DFT results

MoW5N6 (Pmm2), neutral missing tungsten atom (VW) (site 3 of 3), 24-atom supercell, elemental reference states by PBE → E_f -1.86 eV
CdZnSe2 (P3m1) by MACE-MPA-0 (machine-learned potential) → mean atomic volume 26.9 Å³/atom
NiAs-type TiAs (P63/mmc), (11-20) surface, 5.4 Å film by LDA → density of states N(E) averaged over approximately EF ± 0.4 eV 0.820 states/eV per atom
InGaN2, (11-20) film, about 8 Å thick (on the ordered crystal's own axes), with Y for the outermost In by HSE06@PBE → VBM depth below vacuum 4.42 eV
Pt3Au2Ag (Amm2), neutral B interstitial, 36-atom cell, from the pure elements by PET-OMat-S (machine-learned potential) → E_f -0.08 eV
SnSi2Ge3 (P3m1), (11-20) surface, 4.1 Å film, hydrogen-capped by PBE → nucleus-to-nucleus film thickness excluding hydrogen atoms 2.195 Å, shortest distance between non-H atoms 2.361 Å
GaAgS2, film with its surfaces parallel to the (110) planes, roughly 8 angstroms thick, using the ordered phase's crystallographic axes, outermost sulfur atoms replaced by oxygen by PBE → mean distance to the closest neighbouring atom 2.168 Å, z_max − z_min of the atomic positions 5.937 Å, substituent–host nearest-neighbor distance in the film 1.761 Å
MoWTa(110) surface (I4mm), thickness t = 6.7 Å by PBEsol → surface energy per unit area 3.36 J m-2
β-Ga2O3 by PBE → mean atomic volume 11.0 Å³/atom; vs measured: volume = 10.44 Å³/atom (273 K, diffraction)
SnSi2(11-20) surface (P3m1), slab thickness 4.1 Å, H-passivated by PBE (remark: doubtful: it includes the strain energy of another functional's geometry) → γ (relative to bulk and molecular H2) 0.079 J m-2
HgCd2S3 (P3m1), gallium-on-mercury substitution (GaHg), 1 in every 4 substituted by PBE+D3(BJ)+U → calculated largest energy gap near the Fermi level 0.449 eV, calculated gap between the highest occupied and lowest unoccupied levels 0.000 eV
TaTiSi4 (F222) by PBEsol → density of states N(E) averaged over approximately EF ± 0.2 eV 0.260 states/eV per atom
face-centered cubic Ag(111) surface, thickness t = 7.0 Å by EAM (force field) → surface energy per unit area 0.62 J m-2; vs measured: Ag (Fm-3m): mean surface energy = 1.14 J/m² (crystal-vapor)
CuO(101) surface (P42/mmc), thickness t = 5.1 Å by PBE+U → density of states N(E) averaged over approximately EF ± 0.2 eV 0.557 states/eV per atom
SiO2, (100) film, about 13 Å thick, with Se for the outermost O by PBE → vacuum work function 3.59 eV
chalcopyrite SnZnSb2(110) surface, thickness t = 8.8 Å by AM05 → E_vac − E_CBM 4.25 eV